First-principles data

In3GaSe3S (P3m1), biaxial ε∥ = -2.4%, (0001) plane by PBEsol+D3 → calculated minimum vertical band gap 0.831 eV
Pb3HfNb2O9 (P4/mmm), under 10 GPa pressure by r²SCAN → density of states within about 0.4 eV of the Fermi energy 0.271 states/eV per atom
K2AgTlF6 (Fm-3m) by PBE → calculated E_gap 0.20 eV
ordered Si0.5Sn0.5 (P6_3mc), uniaxial strain ε = -1% along [1-100] by GFN1-xTB (tight binding) → volume 27.4 Å³ per atom
AlB2-type hafnium diboride (P6/mmm), under 16 GPa pressure by PBEsol → density of states within about 0.2 eV of the Fermi energy 0.094 states/eV per atom, direction-averaged Drude plasma frequency 4.917 eV, ab-plane unscreened plasma frequency 5.013 eV, Drude ħω_p (c-axis component) 4.718 eV, ρ0λ averaged over transport directions 20.85 10⁻¹⁶ Ω m², resistivity–mean free path product in the basal plane 20.06 10⁻¹⁶ Ω m²
MoSSe (P-6m2) by PBE+D3(BJ) → volume 18.4 Å³ per atom
γ-HMnO2, under 4 GPa pressure by r²SCAN → lattice constant a 5.221 Å, length of lattice vector b 5.177 Å, c 5.267 Å, theoretical density 4.489 g cm⁻³, average nearest-neighbor distance 1.363 Å, smallest first-neighbour distance of hydrogen 1.023 Å [measured: HMnO2 (P21/c): a = 5.3, b = 5.278, c = 5.307 Å (on the paper's own axes); HMnO2 (monoclinic, P21/c) at ambient pressure: density 4.3 g/cm³ (298 K)]
BaAl2TiO6 (P4/mmm), at the lattice parameters of BaAl2HfO6 by PBEsol → hole conductivity effective mass (directional harmonic mean) 1.735 m₀
Te (C2/m) by r²SCAN → minimum distance from Te to any other atom 3.042 Å
Ta5Fe2Co3C5 (Pmmn) by PBE → net magnetization 0.11 μ_B/atom
tantalum (Fm-3m) by ADP (force field) → volume 19.1 Å³ per atom [measured: Ta (P-421m): volume 18.34 Å³/atom (diffraction)]
Fe6GaSn (P-6m2) by r²SCAN → density of states within about 0.2 eV of the Fermi energy 0.531 states/eV per atom, degree of spin polarisation around EF -28.74 %, largest atomic spin magnetic moment 2.591 μB